Calculated properties

When F6KLiRhTl in F-43m is calculated with vdW-DF-C09, the mean atomic volume is 13.4 Å³/atom.
We ran MACE-MPA-0 (machine-learned potential) on BaLaTe2 in R-3m and found that its mean atomic volume is 38.1 Å³/atom.
When CuLaNiY in Amm2 is calculated with r2SCAN, the mean atomic volume is 22.3 Å³/atom.
We ran PET-OMat-S (machine-learned potential) on MgZn2N2 in P-3m1 and found that its mean atomic volume is 11.2 Å³/atom.
When Co2NiTi6W3 in Cmmm is calculated with vdW-DF2 (remark: doubtful: the cells may be in different spin or electronic states, so their differences needn't come from the stated change), the mean atomic volume is 15.5 Å³/atom.
When Mo2Ni in I4/mcm is calculated with r2SCAN, the mean atomic volume is 14.0 Å³/atom.
As measured, BP (F-43m) has a volume of 11.77 Å³/atom (diffraction). We ran r2SCAN on wurtzite BP in P63mc and found that its mean atomic volume is 11.6 Å³/atom.
We ran r2SCAN on Au7CuAl2 in I4/mmm and found that its mean atomic volume is 17.5 Å³/atom.
We ran LDA on ordered Al0.25In0.5Ga0.25P0.75Sb0.25 in Pm and found that its mean atomic volume is 24.3 Å³/atom.
We ran r2SCAN on Al2AuLaPt in P4/nmm and found that its mean atomic volume is 20.2 Å³/atom.
When MgSe4SiTl2 in I-42m is calculated with LDA, the mean atomic volume is 24.4 Å³/atom.
When Au2Ba5Sr2 in P-3m1 is calculated with PBEsol, the mean atomic volume is 48.7 Å³/atom.